Calculated properties

LiCaAlF6 [P-31c] by HSE06 -> calculated band gap 10.31 eV; vs observed: band gap = 12.65 eV (single crystal, synchrotron VUV reflection and luminescence excitation spectra)
Ni2SiO3(O2) [P-6m2, no. 187] by r2SCAN+U -> calculated band gap 2.63 eV
AlPS4 [I222] by HSE06 -> calculated band gap 3.55 eV
Ca2(C2O4)(O2) [C2/m, no. 12] by DD-r2SCANH -> calculated band gap 5.78 eV
Rb4WS5 [P21/m] by HSE06 -> calculated band gap 1.43 eV
ScMoSbO6 [P-1, no. 2] by r2SCAN+rVV10 -> calculated band gap 2.18 eV
Sc2Al [P63/mmc] by r2SCAN -> calculated band gap 0.00 eV
ZnFeAuSe3 [P21] by r2SCAN+rVV10 -> calculated band gap 0.00 eV
magnesium vanadium oxide MgV2O5 [Cmcm, no. 63] by HSE06 -> calculated band gap 3.82 eV
gallium ruthenium oxide Ga5RuO4 [P4/mmm, no. 123] by r2SCAN -> calculated band gap 0.27 eV
Pt9Si [P4/nmm] by r2SCAN -> calculated band gap 0.00 eV
NaSbO3 [Cmcm] by DD-RSH-CAM with spin-orbit coupling -> calculated band gap 5.58 eV; vs observed: NaSbO3 (ilmenite, R-3): band gap = 3.6 eV
Cs2Zn2Sb4Te9 [C2/m] by HSEsol -> calculated band gap 0.95 eV
Ga2Ge7 [Pmma] by r2SCAN -> calculated band gap 0.00 eV
palladium sulfide Pd2S [Fmm2, no. 42] by r2SCAN+rVV10 -> calculated band gap 0.00 eV
iridium tungsten oxide Ir2WO6 [P4_2/mnm, no. 136] by HSE06 -> calculated band gap 0.74 eV
silicon diiodide [R-3, no. 148] by HSE06 -> calculated band gap 2.96 eV
Li6Mn2O5F3 [Cc, no. 9] by HSE06 -> calculated band gap 2.81 eV
Li2Tc2N3H [P6_3/mmc, no. 194] by HSE06 -> calculated band gap 0.00 eV
FeHfNS2 [P-3m1, no. 164] by r2SCAN+rVV10 -> calculated band gap 0.50 eV
tungsten copper silicide WCuSi [Pnma, no. 62] by r2SCAN -> calculated band gap 0.00 eV
titanium cobalt arsenide TiCo2As [Fm-3m, no. 225] by r2SCAN -> calculated band gap 0.00 eV
zincblende magnesium selenide by HSE06 -> calculated band gap 3.62 eV; vs observed: band gap = 4.0 eV (zincblende)
HgThMoSe6 [P1] by r2SCAN+rVV10 -> calculated band gap 0.79 eV